Within PBEsol, rock-salt ZrN in Fm-3m is found to have a volume of 11.8 Å³ per atom. Measurements on it find a volume of 11.99 Å³/atom (diffraction). Within PBEsol, CoNi<sub>4</sub>Si<sub>10</sub> in Immm is found to have a volume of 12.8 Å³ per atom. rorisite (CaFCl) in P4/nmm was studied in r2SCAN+D3(BJ), where its volume equals 16.8 Å³ per atom. When it is measured, the volume is 17.23 Å³/atom (diffraction). Within PET-OMat-S (machine-learned potential), ordered AlP<sub>0.6</sub>As<sub>0.4</sub> in I-4m2 is found to have a volume of 21.9 Å³ per atom. Within PBE, B20 NiSi in P2<sub>1</sub>3 is found to have a volume of 11.5 Å³ per atom. Measurements on NiSi (Pnma) find a volume of 12.10 Å³/atom (diffraction). LaSbTe in P4/nmm was studied in MACE-MPA-0 (machine-learned potential), where its volume equals 31.8 Å³ per atom. Pt6GeSi2 in P-6 (at 9 GPa) was studied in PET-OMAD-S (machine-learned potential), where its volume equals 14.1 Å³ per atom. GaPO<sub>4</sub> in Pnma was studied in PBEsol, where its volume equals 10.6 Å³ per atom. Experimentally, GaPO4 (P3121) has a volume of 12.74 Å³/atom (293 K, diffraction). PbS<sub>2</sub> in I4/mcm (+0.5% isotropic strain within the (100) plane) was studied in PBE, where its volume equals 24.7 Å³ per atom. Within PBEsol, ZrO2 in P42/nmc (+0.75% biaxial strain in the (110) plane) is found to have a volume of 11.2 Å³ per atom. In experiments on unstrained ZrO2 (P42/nmc), the volume is 11.13 Å³/atom (diffraction). AlN was studied in r2SCAN+D4, where its volume equals 10.3 Å³ per atom. Measurements on it find a volume of 10.43 Å³/atom (diffraction). Cd<sub>2</sub>ZnTe<sub>3</sub> in I-4m2 was studied in bond-order (force field), where its volume equals 31.7 Å³ per atom. Within SevenNet-l3i5+D3(BJ) (machine-learned potential), clinoenstatite-type MgGeO<sub>3</sub> (uniaxially strained by +3% along [001]) is found to have a volume of 11.2 Å³ per atom. Measurements on unstrained MgGeO3 (C2/c) find a volume of 10.88 Å³/atom (293 K, diffraction). PtCoGeSi in P2<sub>1</sub>/m was studied in PET-OMat-S (machine-learned potential), where its volume equals 14.3 Å³ per atom. ordered Ga<sub>0.5</sub>Al<sub>0.5</sub>As in P3m1 was studied in PET-OMAD-S+D3(BJ) (machine-learned potential), where its volume equals 22.1 Å³ per atom. NbMoS<sub>3</sub>Se in P3m1 (+1.2% isotropic strain within the (0001) plane) was studied in GFN1-xTB (tight binding), where its volume equals 17.8 Å³ per atom.